Formula & Space group & System & Functional & Result & measured \\
\hline
AlB2-type scandium diboride & - & - & SCAN & N(E) within ~0.2 eV of E_F 0.283 states/eV per atom; mean Fermi velocity ⟨v_F⟩ 6.280 10⁵ m/s & - \\
beta-SrCN2 & R-3m & +0.8% biaxial strain in the (0001) plane & mBJ & hole eff. mass (directional harmonic avg.) 1.062 m_0 & - \\
NbTiC2 & No. 123 & - & DFT (PBEsol) & elastic stiffness constant C13 108.8 GPa; elastic stiffness constant C33 682.4 GPa; elastic stiffness constant C44 191.1 GPa; Poisson's ratio ν_H in the Hill approximation 0.201; polycrystalline longitudinal sound velocity 9.516 km s⁻¹; transverse wave speed c_T in a polycrystalline solid 5.819 km s⁻¹ & - \\
WHfSi & No. 156 & - & DFT (PBEsol) & wavenumber of the lowest-lying optical phonon at the Brillouin zone centre (negative if imaginary) 110.3 cm⁻¹ & - \\
zinc-blende ZnS & - & -1.5% uniaxial strain along [111] & DFT (PBEsol) & a-axis length 5.339 Å; mass density 4.253 g/cm3; avg. NN distance r_NN 2.305 Å; shortest Zn–X distance (X in the first shell) 2.305 Å; maximum first-shell bond length around zinc 2.314 Å & unstrained ZnS (sphalerite, F-43m): density 4.102 g/cm³ (293 K); unstrained ZnS (β (zincblende), F-43m): a = 5.436 Å \\
Sc3LaAs4 & No. 221 & - & optB88-vdW & V/N 23.5 A^3/atom & - \\
zinc selenide & - & +1.5% biaxial strain in the (001) plane & Stillinger-Weber (force field) & V/N 23.1 A^3/atom & unstrained ZnSe (F-43m): volume 22.76 Å³/atom (diffraction) \\
WC-type molybdenum phosphide & - & at 4 GPa & DFT-LDA & V/N 13.7 A^3/atom & MoP (P-6m2) at ambient pressure: volume 14.35 Å³/atom (diffraction) \\
Sn & Cmce & - & DFT (PBEsol) & mass density 6.615 g/cm3; avg. NN distance r_NN 3.004 Å; a-axis length 5.446 Å; unit-cell edge length b 9.879 Å; lattice parameter c 4.431 Å; average distance from the Sn site to its 7 nearest neighbors 3.162 Å & Sn (white, tetragonal, I41/amd): density 7.31 g/cm³ (298 K) \\
AuZnAs & F-43m & - & AM05 & N(E) within ~0.2 eV of E_F 0.259 states/eV per atom; mean Fermi velocity ⟨v_F⟩ 7.701 10⁵ m/s & - \\
NiAs-type SnAu & - & +1.6% biaxial strain in the (11-20) plane, other dimensions held & PET-MAD-S 1.6 (machine-learned potential) & strain-induced change in total energy 6.356 meV atom⁻¹; mean in-plane stress (negative in compression) 2.587 GPa & - \\
dibarium nitride & No. 166 & +2.4% biaxial strain in the (0001) plane & DFT (r2SCAN) & V/N 37.1 A^3/atom & unstrained Ba2N (R-3m): volume 35.03 Å³/atom (293 K, diffraction) \\